First-principles data

At the DFT (LDA) level, the (100) surface plane of Pb5S2Se2Te (space group I4mm) (8.6 Å film) shows a VBM depth below vacuum of 4.72 eV.

At the PBE+D3(BJ) level, a 2D form of WSSe (space group R3m) (1 layer) (remark: doubtful) shows an E_vac − E_CBM of 3.23 eV.

According to DFT-PBEsol, the (100) surface of Fe3Co (space group Pmma) (5.9 Å film) has a mean nearest-neighbour distance of 2.401 angstrom, a film thickness measured between the outermost atomic centers of 3.963 angstrom and a closest atom–atom distance of 2.357 angstrom.

According to PW91, a neutral missing indium atom (VIn) (site 2 of 2) in ScIn2GaO6 (space group R3) (40-atom cell, from the pure elements) (remark: doubtful: it includes the strain energy of another functional's geometry) has a ΔEf of 7.32 eV.

According to DFT-PBEsol, a neutral missing silicon atom (VSi) (site 5 of 5) in Si5C4Ge (space group Cm) (30-atom cell, from the pure elements) has a ΔEf of 0.28 eV.

At the DFT-PBEsol level, a neutral missing aluminum atom (VAl) in In3AlO6 (space group R3) (40-atom cell) shows a mean radial displacement of the defect's first coordination shell (positive outward) of 0.208 angstrom and a max. displacement of host atoms of 0.235 angstrom.

According to PBEsol+D3(BJ), a neutral missing nitrogen atom (VN) (site 5 of 8) in Si3Ge3N8 (space group Pm) (28-atom cell) (remark: doubtful) has a net μ_spin per cell of 0.399 μ_B and a maximum local spin moment of 0.106 μ_B.

According to DFT-PBEsol, neutral aluminum on the iron site (AlFe) (13-fold site) in Fe6AlAsN2 (space group I-42m) (40-atom cell) has a D(E) averaged from about 0.4 eV below to about 0.4 eV above EF of 0.846 states/eV per atom, a spin polarisation in the vicinity of the Fermi level of -0.12 %, a net μ_spin per cell of 18.1 μ_B and a maximum local spin moment of 1.568 μ_B.

According to TPSS, In2Ga2AlSb3As2 (space group Cm) (remark: doubtful: it includes the strain energy of another functional's geometry) has a heat of formation of -0.16 eV/atom.

According to r2SCAN+rVV10, Cs2SrPbF6 (space group Fm-3m) has an electron effective mass m* of 0.94 m0.

At the RPBE level, the (010) surface plane of CoNiGeSi (space group P2_1/m) (4.9 Å film) shows a D(E) averaged from about 0.2 eV below to about 0.2 eV above EF of 0.621 states/eV per atom.

According to DFT-PBEsol, a neutral missing oxygen atom (VO) (site 1 of 8) in HfZrTi2O8 (space group Cm) (36-atom cell) (remark: doubtful: the moment doesn't fit the electron count, so bands are partly filled on this k-mesh) has a net μ_spin per cell of 0.518 μ_B and a maximum local spin moment of 0.077 μ_B.

At the DFT-PBEsol level, the (110) surface plane of zinc-blende FeN (space group F-43m) (7.4 Å film) (remark: doubtful) shows a mean nearest-neighbour distance of 1.767 angstrom, a film thickness measured between the outermost atomic centers of 6.039 angstrom and a closest atom–atom distance of 1.728 angstrom.

At the DFT (LDA) level, the (100) surface of InAl2As3 (space group I-4m2) (4.1 Å film) shows a VBM depth below vacuum of 5.51 eV.

At the DFT-PBEsol level, ferroelectric LiNbO3 (space group R3c) shows a Hill shear modulus of 67.20 GPa, an isotropic Young's modulus in the Voigt–Reuss–Hill (VRH) scheme of 169.0 GPa, an elastic stiffness coefficient c11 of 202.4 GPa, an elastic stiffness coefficient c12 of 61.26 GPa, an elastic stiffness coefficient c13 of 71.52 GPa and an elastic stiffness coefficient c33 of 237.2 GPa. As measured, it has a shear modulus of 68 GPa, a Young's modulus of 170 GPa, a C11 of 196.4 GPa (single crystal, constant electric field, ultrasonic velocity), a C12 of 53 GPa (trigonal, single crystal, 298 K), a C13 of 68.11 GPa (296 K, ultrasonic velocities) and a C33 of 245 GPa (single crystal, constant field).

At the DFT-PBE level, a (100)-oriented slab of GaAl3 (about 13 Å thick ({211} on the underlying cubic axes), with Si for the outermost Ga) (remark: doubtful: the k-mesh, or the interpolation on it, may be too coarse) shows a D(E) averaged from about 0.2 eV below to about 0.2 eV above EF of 0.382 states/eV per atom.